{"formula": "KLi2LuSb2", "sg": "#164", "xc": "PET-OMAD-S (machine-learned potential)", "bulk modulus [GPa]": 25}
{"formula": "Sc4GeN3", "sg": "P63/mmc", "xc": "PET-OMat-S (machine-learned potential)", "bulk modulus [GPa]": 144}
{"formula": "Fr3Cu2AgSb2", "sg": "#12", "xc": "r2SCAN", "bulk modulus [GPa]": 18}
{"formula": "Fr2ZnCdSbAs", "sg": "Cm", "xc": "PET-MAD-S 1.6 (machine-learned potential)", "bulk modulus [GPa]": 26}
{"formula": "CaBiS2Br", "sg": "#12", "xc": "PBEsol", "bulk modulus [GPa]": 35}
{"formula": "Zr4WZn3", "sg": "P4/mmm", "xc": "MACE-MPA-0 (machine-learned potential)", "bulk modulus [GPa]": 116}
{"formula": "ordered ZnGeP1.5As0.5", "sg": "#5", "xc": "r2SCAN", "bulk modulus [GPa]": 82}
{"formula": "Co2PdNi2", "sg": "#166", "xc": "EAM (force field)", "bulk modulus [GPa]": 163}
{"formula": "Pt4Cu3Sn", "sg": "#139", "xc": "SevenNet-0 (machine-learned potential)", "bulk modulus [GPa]": 193}
{"formula": "RhCo", "sg": "#164", "xc": "PET-OMat-S (machine-learned potential)", "bulk modulus [GPa]": 215}
{"formula": "PtCd4", "sg": "I4/m", "xc": "PET-OMat-S (machine-learned potential)", "bulk modulus [GPa]": 79}
{"formula": "TeSeF", "sg": "#2", "xc": "rVV10", "bulk modulus [GPa]": 31}
{"formula": "Sn6SiGe7", "sg": "#160", "xc": "GFN1-xTB (tight binding)", "bulk modulus [GPa]": 57}
{"formula": "AgInTe2", "sg": "I-42d", "xc": "SOGGA", "bulk modulus [GPa]": 46, "experimental value": "bulk modulus = 34.01 GPa (powder)"}
{"formula": "WRh3", "sg": "#139", "xc": "MACE-MPA-0 (machine-learned potential)", "bulk modulus [GPa]": 310}
{"formula": "ScClI2", "sg": "#12", "xc": "PET-OMat-S+D3(BJ) (machine-learned potential)", "bulk modulus [GPa]": 13}
{"formula": "V3CrRu4", "sg": "#229", "xc": "SevenNet-l3i5 (machine-learned potential)", "bulk modulus [GPa]": 246}
{"formula": "MnNi3TeSe3", "sg": "#160", "xc": "MACE-MPA-0 (machine-learned potential)", "bulk modulus [GPa]": 38}
{"formula": "Y2RhGa3", "sg": "#194", "xc": "PET-OMAD-S (machine-learned potential)", "bulk modulus [GPa]": 94}
{"formula": "normal spinel Mg2SnO4", "sg": "#227", "xc": "rigid-ion Morse (force field)", "bulk modulus [GPa]": 148}
{"formula": "ordered ScTe0.5Se0.5", "sg": "#166", "xc": "PET-OMAD-S (machine-learned potential)", "bulk modulus [GPa]": 77}
{"formula": "Cu2SiSe3", "sg": "#44", "xc": "PET-MAD-S 1.6 (machine-learned potential)", "bulk modulus [GPa]": 70}
{"formula": "HfVZrCrN4", "sg": "Pmm2", "xc": "r2SCAN", "bulk modulus [GPa]": 236}
{"formula": "Hf8Sn", "sg": "#139", "xc": "PBEsol", "bulk modulus [GPa]": 111}